Calculated properties

compound; space group; case; theory; result; experimental value
LaPtAl3; No. 107; -; GGA-PBE; net magnetic moment 0.0 μB/atom; -
InBr; No. 63; -; r²SCAN+rVV10; calculated band gap 1.0 eV; band gap 2.13 eV (an indirect exciton gap, at 2 K, by wavelength-modulated absorption, on a single crystal)
La2Os3B5; No. 5; -; r²SCAN; volume 15 Å³/atom; -
RbCuCoF7; No. 7; -; r²SCAN+U; formation energy -2.2 eV/atom; -
Li3MnCrO5; C2/m; -; r²SCAN+U; volume 8 Å³/atom; -
EuPd2Sb2; P4/nmm; -; r²SCAN; volume 23 Å³/atom; -
Ti2TaZnC2; No. 194; -; r²SCAN; volume 13 Å³/atom; -
ordered Hg0.5Zn0.5S; No. 160; -; r²SCANh; formation energy -0.6 eV/atom; -
CsCl-type CoBe; -; without spin polarization; GGA-PBE; formation energy -0.3 eV/atom; -
WO3; No. 167; -; r²SCAN; formation energy -2.3 eV/atom; WO3 (monoclinic, P21/c): formation enthalpy -842.7 kJ/mol (298 K)
Sb2OSe2; C2/m; -; vdW-DF-cx; volume 23 Å³/atom; -
LiFeF4; No. 5; -; r²SCAN+U; "density 3.55 g/cm³; energy above competing phases 20 meV/atom"; -
Bi2CuCoO6; No. 146; -; r²SCAN+rVV10; formation energy -1.2 eV/atom; -
PdHg2Pb2; No. 128; -; r²SCAN; formation energy 0.0 eV/atom; -
LuPd2Si2; No. 139; (112)-oriented surface; r²SCAN; work function 4.5 eV; -
NaBaPdH3; No. 194; -; HSE; calculated band gap 2.3 eV; -
natisite-type Na2TiGeO5; -; -; r²SCAN; "density 3.61 g/cm³; energy above competing phases -12 meV/atom; cohesive energy 5.21 eV/atom"; density 3.56 g/cm³ (single crystal, X-ray density, X-ray diffraction)
RbTlBr2; R-3m; -; r²SCAN+rVV10; "shear modulus 7 GPa; Young's modulus 19 GPa"; -
V4B5C; No. 63; -; r²SCAN; net magnetic moment 0.0 μB/atom; -
NaGdS2; R-3m; -; r²SCAN; "shear modulus 31.7 GPa; Young's modulus 78 GPa"; -
Y2S3; No. 62; -; HSE; calculated least direct gap 1.45 eV; Y2S3 (monoclinic, P21/m): band gap 2.58 eV
PbBiSe2I; No. 160; -; rev-vdW-DF2; formation energy -0.5 eV/atom; -
TiTeCl2; C2/m; -; r²SCAN+U+rVV10; net magnetic moment 0.0 μB/atom; -
FrCsTe; No. 62; -; r²SCAN+rVV10; "density 5.44 g/cm³; energy above competing phases -10 meV/atom"; -
C6H16P2O4; P-1; -; r²SCAN+rVV10; calculated least direct gap 4.47 eV; -
Os2Rh2Ir; R-3m; -; r²SCAN; "density 18.51 g/cm³; energy above competing phases 65 meV/atom; cohesive energy 6.80 eV/atom; states at Fermi level 0.88 per eV per atom"; -
NbTeI3; No. 13; -; r²SCAN+rVV10; "density 5.59 g/cm³; cohesive energy 3.28 eV/atom"; -
Mn2CrBrCl5; No. 1; -; r²SCAN+U+rVV10; formation energy -1.5 eV/atom; -
BaCuTiS3; No. 63; -; r²SCAN; "shear modulus 41 GPa; Young's modulus 102 GPa"; -
RbPdF3; No. 221; -; GGA-PBE; calculated band gap 0.7 eV; -
NbFeB; P-62m; -; r²SCAN; "largest atomic moment 1.82 μB; magnetisation 0.13 T; size of the spin polarisation at Fermi level 28 %; lead of parallel spins over the best other order -128 meV per magnetic atom"; -
Si2H5Cl3; Cm; -; r²SCAN+D4; net magnetic moment 0.0 μB/atom; -